orthorhombic elemental sulfur (space group C222₁); r²SCAN+D3(BJ); average volume per atom 25 Å3/atom; vs measured: S (Fddd): volume 25.76 Å³/atom (298 K, diffraction)
LiS (space group P-1); r2SCAN; average volume per atom 18 Å3/atom
orthorhombic AuSr₂ (space group Pnnm); MS-PBEl; average volume per atom 43 Å3/atom
tetragonal PtSnO₄ (space group I4₁md); MACE-MPA-0 (machine-learned potential); average volume per atom 12 Å3/atom
Au5In (space group P-62m); PET-MAD-S 1.6 (machine-learned potential); average volume per atom 18 Å3/atom
monoclinic magnesium metasilicate (space group C2/m), +1.6% biaxial strain in the (001) plane; r2SCAN; average volume per atom 10 Å3/atom; vs measured: unstrained MgSiO3 (Pbca): volume 10.40 Å³/atom (diffraction)
rhombohedral Mn₂Mg₂S₃Se (space group R3m); SOGGA (remark: not the ground state); average volume per atom 22 Å3/atom
rhombohedral MoMg₃O₆ (space group R3); OFR2; average volume per atom 10 Å3/atom
tetragonal HgCuAgSiSe₄ (space group I4̄); PET-OMat-S (machine-learned potential); average volume per atom 25 Å3/atom
tetragonal Pt₅Rh (space group P4/mmm); PBEsol; average volume per atom 15 Å3/atom
orthorhombic CuAuSc (space group Cmcm); N12; average volume per atom 17 Å3/atom
orthorhombic Al₃PtHf₂ (space group Cmmm); PBEsol; average volume per atom 17 Å3/atom
RbCs5P2 (space group P3m1); HSE06; average volume per atom 46 Å3/atom
cubic AuMoHf₂ (space group Fm3̄m); r²SCAN-L; average volume per atom 19 Å3/atom
rhombohedral VYN₂ (space group R3̄m); SG4; average volume per atom 11 Å3/atom
tetragonal Sn₂PtSrSi (space group I4mm); MS1; average volume per atom 23 Å3/atom
hexagonal RuCaAs (space group P6̄m2); r2SCAN; average volume per atom 21 Å3/atom
tetragonal Al₂GaInSb₄ (space group I4̄); PET-MAD-S 1.6 (machine-learned potential); average volume per atom 31 Å3/atom
Al3GaN2As2 (space group Cmm2); PET-OMat-S (machine-learned potential); average volume per atom 16 Å3/atom
monoclinic hafnium(IV) telluride (space group C2/m); r²SCAN+D3(BJ); average volume per atom 31 Å3/atom
In3GaP4 (space group Pmm2); rVV10; average volume per atom 25 Å3/atom
GaP (space group Pa-3); PBEsol; average volume per atom 18 Å3/atom; vs measured: GaP (F-43m): volume 20.24 Å³/atom (diffraction)
tetragonal CuAl₂W (space group P4/mmm); mBEEF; average volume per atom 14 Å3/atom
cubic Rh₃SmC (space group Pm3̄m); PBEsol+U; average volume per atom 14 Å3/atom
tetragonal sodium bismuth tetrafluoride (space group I4₁/amd); PBEsol; average volume per atom 14 Å3/atom
tetragonal BSi₂As (space group I4̄2d); vdW-DF2; average volume per atom 17 Å3/atom
B19 RhMo; AM05; average volume per atom 14 Å3/atom
trigonal Ta₂CaSrBa₂O₉ (space group P3̄m1); OFR2; average volume per atom 14 Å3/atom
rhombohedral Sn₃In₃SrBa₂H₃ (space group R3); r2SCAN; average volume per atom 26 Å3/atom
tetragonal SnLaP₂ (space group P4/mmm); PBEsol; average volume per atom 25 Å3/atom
tetragonal molybdic anhydride (space group P4̄2₁m); r²SCAN+rVV10; average volume per atom 14 Å3/atom; vs measured: MoO3 (Pnma): volume 12.68 Å³/atom (diffraction)
tetragonal GeSi₂ (space group I4̄m2), +2.4% uniaxial strain along [001]; PBEsol; average volume per atom 21 Å3/atom